Computed values

| Crystal | Space group | System | Method | Remark | Calculated band gap Eg [eV] | measured |
|---|---|---|---|---|---|---|
| Zn3In2S6 | P3m1 | on the r2SCAN+rVV10 structure | HISS | - | 1.06 | band gap 2.74 eV (powder, diffuse reflectance) |
| barium indium oxide BaIn2O4 | P21/c, no. 14 | r²SCAN-relaxed geometry | G0W0@r²SCAN, plus r²SCAN's shift by spin-orbit coupling | - | 3.09 | band gap 2.8 eV (monoclinic, powder, diffuse reflectance) |
| Na2Zn3(SeO3)4 | C2/c, no. 15 | r²SCAN-relaxed geometry | CAM-B3LYP | - | 8.27 | - |
| thallium arsenic selenide (Tl3AsSe3) | R3m, no. 160 | - | GGA-PBEsol | - | 0.30 | band gap 1.3 eV |
| NaYTe4O10 | P42/nbc, no. 133 | r²SCAN-relaxed geometry | CAM-B3LYP | - | 7.50 | - |
| FeTe2O5Br | P21/c | - | HSE06+D3 | D3 may have made this false | 2.93 | - |
| Sr2SnS3F2 | Pnma, no. 62 | - | GGA-PBE | - | 2.04 | Sr2SnS3F2 (orthorhombic): band gap 3.06 eV |
| Cs2MgGe3Se8 | P212121, no. 19 | lattice parameters and atomic positions from r2SCAN+rVV10 | r²SCANh | - | 2.49 | band gap 2.04 eV (orthorhombic) |